1. hexagonal Cu3Sn (P63/mmc): HSE06 (remark: without LO-TO splitting) ω_max(Γ) 204 1/cm
2. trigonal Zr2SSeTe2 (P3m1), +1.6% uniaxial strain along [11-20]: LAK density of states within about 0.2 eV of the Fermi energy 0.420 states/eV per atom
3. hexagonal RbZnP (P-6m2): MS1 average electron effective mass 0.16 m_e
4. Sn3PtS6Se2 (P3m1), +2.4% uniaxial strain along [11-20]: rVV10 minimum optical phonon frequency ω_min at the Γ point (imaginary modes negative) 15.92 1/cm
5. rhombohedral BaPd2Ga (R-3m): WC density of states within about 0.2 eV of the Fermi energy 0.480 states/eV per atom, mean magnitude of the group velocity on the Fermi surface 5.121 10⁵ m/s
6. cubic CaCu4In (F-43m): r²SCAN electron-phonon coupling strength λ 0.345, electron mean free path λ (300 K) 9.146 nm
7. monoclinic LaSeO3Cl (P21/m): HSE06 computed Eg 6.35 eV
8. B1 zirconium mononitride, +3% uniaxial strain along [111], other dimensions held: r²SCAN ab-plane electron-phonon resistivity at 300 K 17.19 μΩ·cm, c-axis electron-phonon resistivity at 300 K 17.47 μΩ·cm, electron-phonon coupling strength λ 0.910, electron mean free path λ (300 K) 4.213 nm; vs measured: unstrained ZrN (Fm-3m): electron–phonon coupling constant 0.6266 (by McMillan's formula); unstrained ZrN (NaCl type, Fm-3m): resistivity 13.6 μΩ cm (298 K); unstrained ZrN (rock-salt, Fm-3m): resistivity 13.6 μΩ cm (bulk, approximate)
9. B20 nickel monosilicide (P213), -1.2% uniaxial strain along [111]: PBEsol density of states within about 0.2 eV of the Fermi energy 0.330 states/eV per atom, strain energy 1.062 meV per atom, uniaxial stress (tension positive) -2.378 GPa
10. monoclinic Cu2InGaSe3S (Cm): r²SCAN cell volume per atom 22.3 A^3/atom
11. monoclinic BaSrCaTeO6 (Cm): r²SCAN static dielectric constant 18.6
12. rhombohedral Cs3Li3Bi2 (R-3m): r2SCAN+D3(BJ)-ATM average electron effective mass 0.19 m_e
13. SrRuTeO6 (P312), -2.4% uniaxial strain along [0001]: HSEsol net magnetization 0.22 μ_B/atom
14. Ti2RhPdGa2 (P-6m2): PBEsol K0 171 GPa
15. cubic K4Ba4AsP3 (P-43m): PBEsol+D3(BJ) (remark: doubtful: it includes the strain energy of another functional's geometry) energy of mixing ΔE_mix (reference states: KBaP and KBaAs, both in space group F-43m) 1.102 meV per atom
16. hexagonal NaCdAs (P-6m2): mBEEF formation energy -0.34 eV atom⁻¹